Calculated properties

| formula | symmetry | system | functional | remark | result | lab value |
|---|---|---|---|---|---|---|
| ordered Mg₀.₂₅Cd₀.₂₅Zn₀.₅Te | Amm2 | - | LAK | - | mean electron mass 0.13 electron masses | - |
| Heusler GaMnCo₂ | Fm3̄m | [110] axis strained uniaxially by -2.4% | PBEsol+DMFT | - | largest lasting moment of a d shell in the paramagnet 3.193 μB; largest instantaneous moment of a d shell 3.424 μB | - |
| MoBiN₃ | Ama2 | - | r2SCAN | - | mean electron mass 0.42 electron masses | - |
| C₂HCl₅ | Pnma | at 2 GPa | rVV10 | - | calculated smallest direct gap 4.090 eV | - |
| cubic CsPbCl3 | Pm-3m | - | GW (G₀W₀@LDA) | - | calculated band gap 3.2 eV | - |
| In₆Se₅S | P3m1 | - | rev-vdW-DF2 | - | lowest optical phonon at the zone centre (negative if imaginary) 10.82 cm⁻¹ | - |
| InTi₂Si | P4/mmm | cell parameters taken from Ti₂InGa | PET-OMAD-S (machine-learned potential) | - | shear modulus (Hill average) 38.49 GPa; Young's modulus (Hill average) 102.6 GPa; elastic constant C11 191.9 GPa; elastic constant C12 53.97 GPa; elastic constant C13 59.80 GPa; elastic constant C33 189.2 GPa | - |
| CdS | R3̄m | - | PET-OMat-S+D3(BJ) (machine-learned potential) | - | elastic constant C44 4.68 GPa; Poisson's ratio (Hill average) 0.348 | CdS (P63mc): Poisson's ratio = 0.38 |
| GaMn₃ | Pm3̄m | - | SevenNet-0 (machine-learned potential) | - | energy of formation 0.0 eV per atom | - |
| CaCu5-type Co₅Y | - | uniaxial strain ∥ [112̄0]: +2%, transverse dimensions constant | SevenNet-0 (machine-learned potential) | - | energy relative to the unstrained cell 3.092 meV/atom; uniaxial stress, positive in tension 3.473 GPa | - |
| Pd₃Ir | Pm3̄m | - | r2SCAN | doubtful | mean Fermi velocity 3.442 10⁵ m/s | - |
| CaH₂ | P4/nmm | - | PBEsol | - | volume 12 Å³ per atom | CaH2 (Pnma): volume = 12.23 Å³/atom (293 K, diffraction) |
| Au₂PtSc | P4/mmm | - | AM05 | doubtful: it includes the strain energy of another functional's geometry | energy of formation -0.6 eV per atom | - |
| NiMoF6 | R-3 | +1.2% uniaxial strain along [0001] | M06-SX | - | net moment 0.0 μB per atom | - |
| Bi₂PdZr₆ | P6̄2m | - | PBEsol | - | bulk modulus 117 GPa | - |
| InScB2N4 | I-42m | - | MACE-MPA-0 (machine-learned potential) | - | volume 10 Å³ per atom | - |
| ordered Na₀.₅Li₀.₅ScS₂ | P3m1 | (0001) biaxial strain, ε = -3% | MS2 | - | hole mass (harmonic mean over directions) 0.524 m_e | - |
| Cr₂OSBr₂ | Pmmn | at 0.5 GPa | rVV10 | - | net moment 1.0 μB per atom | - |
| VOF | P41212 | - | PBEsol | - | net moment 0.7 μB per atom | - |
| Sr₂CN₂H₂ | P3̄m1 | - | PBEsol | - | lowest optical phonon at the zone centre (negative if imaginary) 64.36 cm⁻¹ | - |
| VFeSc₂O₆ | R3 | (0001) biaxial strain, ε = -2.4% | HSE06 | doubtful | calculated band gap 2.0 eV | - |
| KH₂PO₃Se | Cm | - | MACE-MPA-0 (machine-learned potential) | - | energy of formation -1.6 eV per atom | - |
| TiIn₂F₆ | C2/m | - | PBEsol | - | volume 17 Å³ per atom | - |
| Cu₄Lu | I4/m | cell parameters taken from LuAg₄ | PBEsol | - | density of states within about 0.2 eV of the Fermi level 0.345 states/eV per atom; elastic constant C11 23.38 GPa; elastic constant C12 12.67 GPa; elastic constant C13 21.80 GPa; elastic constant C33 5.68 GPa; elastic constant C44 23.23 GPa | - |